| crystal | symmetry | system | lab value | theory | result |
|---|---|---|---|---|---|
| GeSi₂O₆ | C222 | +3% isotropic strain within the (010) plane | - | GGA-PBEsol | cell parameter a 5.297 Å; unit cell dimension b 8.709 Å; c lattice constant 5.839 Å; D_calc 2.771 g/cm3; mean nearest-neighbour (NN) spacing 1.642 Å; shortest Si–X distance (X in the first shell) 1.628 Å |
| PtFe₂Mn | Pmm2 | - | - | GGA-PBE | cell parameter a 3.091 Å; unit cell dimension b 4.164 Å; c lattice constant 8.345 Å; D_calc 11.18 g/cm3; mean nearest-neighbour (NN) spacing 2.564 Å; shortest Fe–X distance (X in the first shell) 2.512 Å |
| α-cristobalite-like CO2 | P41212 | - | CO2 (solid, Pa-3): density 1.56 g/cm³ (solid) | DFT-LDA | cell parameter a 3.979 Å; c lattice constant 5.508 Å; D_calc 3.353 g/cm3; mean nearest-neighbour (NN) spacing 1.363 Å; minimum C–neighbor distance d_min 1.363 Å |
| AuAlI4 | R-3m | - | - | PBE+D3(BJ) | cell parameter a 4.093 Å; c lattice constant 38.48 Å; D_calc 6.528 g/cm3; mean nearest-neighbour (NN) spacing 2.901 Å |
| ordered AlP₀.₂₅As₀.₇₅ | Pmm2 | - | - | GGA-PBEsol | cell parameter a 3.980 Å; unit cell dimension b 7.960 Å; c lattice constant 5.624 Å; D_calc 3.389 g/cm3; mean nearest-neighbour (NN) spacing 2.417 Å; shortest As–X distance (X in the first shell) 2.450 Å |
| W₄S₃Se₄Te | Cm | ε_[010] = -1.6%, uniaxial | - | r2SCAN+D3(BJ) | cell parameter a 26.85 Å; unit cell dimension b 3.224 Å; c lattice constant 5.682 Å; D_calc 8.800 g/cm3; mean nearest-neighbour (NN) spacing 2.469 Å; shortest Te–X distance (X in the first shell) 2.692 Å |
| ordered Zr₀.₂₅Ti₀.₇₅O₂ | Cm | - | - | GGA-PBE | cell parameter a 12.59 Å; unit cell dimension b 3.828 Å; c lattice constant 6.737 Å; D_calc 3.882 g/cm3; mean nearest-neighbour (NN) spacing 1.892 Å; lattice parameter β (conventional cell) 107.0 ° |
| Ti₄WC₅ | R3̄m | ε_[0001] = +1.2%, uniaxial | - | GGA-PBE | cell parameter a 3.057 Å; c lattice constant 38.18 Å; D_calc 7.020 g/cm3; mean nearest-neighbour (NN) spacing 2.167 Å; shortest Ti–X distance (X in the first shell) 2.158 Å; largest Ti–ligand distance in the first coordination shell 2.191 Å |
| ZnFe₆Si | P2/m | ε_[100] = +0.8%, uniaxial | - | GGA-PBE | cell parameter a 2.538 Å; unit cell dimension b 7.725 Å; c lattice constant 4.971 Å; D_calc 7.506 g/cm3; mean nearest-neighbour (NN) spacing 2.437 Å; shortest Zn–X distance (X in the first shell) 2.469 Å |
| ordered Sn₁.₅Ge₁.₅N₄ | Pm | +1% isotropic strain within the (001) plane | - | GGA-PBEsol | cell parameter a 8.351 Å; unit cell dimension b 3.274 Å; c lattice constant 8.421 Å; D_calc 5.661 g/cm3; mean nearest-neighbour (NN) spacing 1.898 Å; shortest Sn–X distance (X in the first shell) 1.995 Å |
| GaScY₆N₈ | C2/m | - | - | GGA-PBE | cell parameter a 22.10 Å; unit cell dimension b 3.381 Å; c lattice constant 5.930 Å; D_calc 5.729 g/cm3; mean nearest-neighbour (NN) spacing 2.360 Å; lattice parameter β (conventional cell) 96.03 ° |
| Zn₂BeMgS₄ | R3m | ε_[11̄00] = +1.2%, uniaxial | - | GGA-PBEsol | cell parameter a 3.774 Å; c lattice constant 36.96 Å; D_calc 3.223 g/cm3; mean nearest-neighbour (NN) spacing 2.250 Å; shortest Be–X distance (X in the first shell) 2.077 Å; largest Be–ligand distance in the first coordination shell 2.273 Å |
| SnGeSi₂O₈ | Imm2 | -2% isotropic strain within the (010) plane | - | GGA-PBEsol | cell parameter a 6.041 Å; unit cell dimension b 6.360 Å; c lattice constant 5.633 Å; D_calc 5.763 g/cm3; mean nearest-neighbour (NN) spacing 1.781 Å; shortest O–X distance (X in the first shell) 1.719 Å |
| cooperite (PtS) | - | -0.75% isotropic strain within the (001) plane | unstrained PtS (P42/mmc): density 10.25 g/cm³; unstrained PtS (cooperite, P42/mmc): a = 3.47, c = 6.12 Å | GGA-PBEsol | cell parameter a 3.449 Å; c lattice constant 6.106 Å; D_calc 10.38 g/cm3; mean nearest-neighbour (NN) spacing 2.303 Å; shortest Pt–X distance (X in the first shell) 2.303 Å; largest Pt–ligand distance in the first coordination shell 2.303 Å |
| InGaS3 | R-3 | +0.75% uniaxial strain along [0001] | - | GGA-PBE | cell parameter a 6.412 Å; c lattice constant 17.57 Å; D_calc 4.472 g/cm3; mean nearest-neighbour (NN) spacing 2.474 Å; shortest S–X distance (X in the first shell) 2.449 Å; largest S–ligand distance in the first coordination shell 2.765 Å |
| ScSb₃Se₄Te₂ | R3m | -1% isotropic strain within the (0001) plane | - | PBE+D3(BJ) | cell parameter a 4.006 Å; c lattice constant 58.13 Å; D_calc 6.051 g/cm3; mean nearest-neighbour (NN) spacing 2.844 Å; shortest Sb–X distance (X in the first shell) 2.778 Å; largest Sb–ligand distance in the first coordination shell 3.036 Å |
| In₃GaSbBi₃ | Pmm2 | ε_[100] = +0.5%, uniaxial | - | GGA-PBEsol | cell parameter a 4.840 Å; unit cell dimension b 4.816 Å; c lattice constant 9.562 Å; D_calc 8.664 g/cm3; mean nearest-neighbour (NN) spacing 3.055 Å; shortest Bi–X distance (X in the first shell) 3.054 Å |
| Pb2ZrSnO6 | P4mm | at 7.5 GPa | - | GGA-PBEsol | cell parameter a 5.711 Å; c lattice constant 4.115 Å; D_calc 8.914 g/cm3; mean nearest-neighbour (NN) spacing 2.117 Å |
| NbSiC₂ | P6₃mc | at a pressure of 12 GPa | - | GGA-PBE | cell parameter a 3.166 Å; c lattice constant 10.82 Å; D_calc 5.126 g/cm3; mean nearest-neighbour (NN) spacing 1.928 Å; shortest Nb–X distance (X in the first shell) 2.022 Å; largest Nb–ligand distance in the first coordination shell 2.161 Å |
| ordered RuGe₀.₅Si₀.₅ | P2₁ | ε_[010] = -1.6%, uniaxial | - | GGA-PBE | cell parameter a 4.837 Å; unit cell dimension b 4.739 Å; c lattice constant 4.852 Å; D_calc 9.044 g/cm3; mean nearest-neighbour (NN) spacing 2.427 Å; shortest Ru–X distance (X in the first shell) 2.413 Å |
| CuLaSrO₄ | Cmmm | -1.6% isotropic strain within the (001) plane | - | r²SCAN | cell parameter a 5.332 Å; unit cell dimension b 12.40 Å; c lattice constant 5.487 Å; D_calc 6.484 g/cm3; mean nearest-neighbour (NN) spacing 2.093 Å; shortest La–X distance (X in the first shell) 2.323 Å |
| ordered In₀.₇₅Ga₀.₂₅N | P3m1 | -2% isotropic strain within the (0001) plane | - | GGA-PBE | cell parameter a 3.423 Å; c lattice constant 11.52 Å; D_calc 6.681 g/cm3; mean nearest-neighbour (NN) spacing 2.081 Å; shortest N–X distance (X in the first shell) 1.946 Å; largest N–ligand distance in the first coordination shell 2.197 Å |
| InBSb2 | P-4m2 | +3% uniaxial strain along [001] | - | r²SCAN | cell parameter a 4.059 Å; c lattice constant 6.377 Å; D_calc 5.836 g/cm3; mean nearest-neighbour (NN) spacing 2.495 Å; shortest B–X distance (X in the first shell) 2.396 Å; largest B–ligand distance in the first coordination shell 2.396 Å |
| Li2PbGeSe4 | I-4 | - | - | GGA-PBEsol | cell parameter a 6.018 Å; c lattice constant 12.01 Å; D_calc 4.653 g/cm3; mean nearest-neighbour (NN) spacing 2.496 Å |
| B₂NP | Cmm2 | - | - | r2SCAN+D3(BJ) | cell parameter a 2.822 Å; unit cell dimension b 7.263 Å; c lattice constant 5.021 Å; D_calc 2.149 g/cm3; mean nearest-neighbour (NN) spacing 1.557 Å; shortest B–X distance (X in the first shell) 1.453 Å |
| Ag₂K₂GeSe₄ | Fddd | - | a = 6.613, b = 13.776, c = 21.822 Å (on the paper's own axes); Ag2K2GeSe4 (orthorhombic): density 4.56 g/cm³ (X-ray density) | GGA-PBE | cell parameter a 6.713 Å; unit cell dimension b 14.13 Å; c lattice constant 22.16 Å; D_calc 4.313 g/cm3; mean nearest-neighbour (NN) spacing 2.655 Å |
| ordered Sn₀.₂₅Si₀.₇₅ | P3m1 | -0.8% isotropic strain within the (0001) plane | - | GGA-PBE | cell parameter a 4.023 Å; c lattice constant 6.748 Å; D_calc 3.564 g/cm3; mean nearest-neighbour (NN) spacing 2.429 Å; shortest Si–X distance (X in the first shell) 2.372 Å; largest Si–ligand distance in the first coordination shell 2.625 Å |
| WSnO₅ | Pm | +0.5% isotropic strain within the (001) plane | - | GGA-PBEsol | cell parameter a 3.814 Å; unit cell dimension b 3.796 Å; c lattice constant 6.739 Å; D_calc 6.590 g/cm3; mean nearest-neighbour (NN) spacing 1.898 Å; shortest O–X distance (X in the first shell) 1.799 Å |
| TiSi | Cmmm | -1% uniaxial strain along [001] | unstrained TiSi (orthorhombic, Pnma): density 4.34 g/cm³ (printed as specific gravity) | GGA-PBEsol | cell parameter a 3.645 Å; unit cell dimension b 4.115 Å; c lattice constant 3.749 Å; D_calc 4.487 g/cm3; mean nearest-neighbour (NN) spacing 2.614 Å; shortest Ti–X distance (X in the first shell) 2.614 Å |
| TiWO₄ | Cmmm | -1.5% isotropic strain within the (100) plane | - | GGA-PBE | cell parameter a 6.722 Å; unit cell dimension b 6.822 Å; c lattice constant 2.832 Å; D_calc 7.562 g/cm3; mean nearest-neighbour (NN) spacing 1.974 Å; shortest O–X distance (X in the first shell) 1.972 Å |
| TaMoN | R3m | - | - | GGA-PBE | cell parameter a 2.964 Å; c lattice constant 15.18 Å; D_calc 12.54 g/cm3; mean nearest-neighbour (NN) spacing 2.158 Å |
| ordered Sc₀.₂₅In₀.₇₅N | Cm | +1.6% isotropic strain within the (001) plane | - | GGA-PBEsol | cell parameter a 13.00 Å; unit cell dimension b 3.589 Å; c lattice constant 6.044 Å; D_calc 6.007 g/cm3; mean nearest-neighbour (NN) spacing 2.136 Å; shortest Sc–X distance (X in the first shell) 2.108 Å |